crystal & space group & case & theory & remark & result & lab value \\
\hline
YScBN$_3$ & Imm2 & - & HSE06 hybrid DFT & - & calculated min. direct gap 1.786 eV & - \\
2H-silicon carbide & P6$_3$mc & +1% uniaxial strain parallel to [0001] & Vashishta (force field) & - & total energy per atom referenced to zero strain 0.947 meV atom⁻¹; uniaxial stress σ (positive in tension) 2.955 GPa & - \\
Cs$_2$TiWI$_6$ & P$\bar{3}$m1 & - & PET-MAD-S 1.6 (machine-learned potential) & - & V/N 37 Å^3/atom & - \\
cubic boron arsenide & F$\bar{4}$3m & - & DFT-LDA & - & calculated VBM–CBM gap 1.1 eV & band gap = 1.82 eV (cubic (zinc blende), single crystal, 300 K, UV-visible absorption) \\
ordered Mg$_{0.2}$Zn$_{0.8}$O & Cm & biaxial ε$_∥$ = +1%, (100) plane & DFT (PBEsol) & - & V/N 12 Å^3/atom & - \\
FePt & R-3m & - & vdW-DF-C09 & - & V/N 14 Å^3/atom & FePt (P4/mmm): volume = 13.80 Å³/atom (diffraction) \\
rhombohedral BTO & - & biaxial ε$_∥$ = +3%, (0001) plane & GLLB-SC & - & calculated VBM–CBM gap 4.6 eV & unstrained BaTiO3 (perovskite, P4mm): band gap = 3.3 eV (approximate) \\
SnGeSeTe & - & nanosheet, -1.6% in-plane uniaxial strain perpendicular to the shortest lattice vector & DFT-LDA & doubtful & E$_{vac}$ − E$_{CBM}$ 3.5 eV & - \\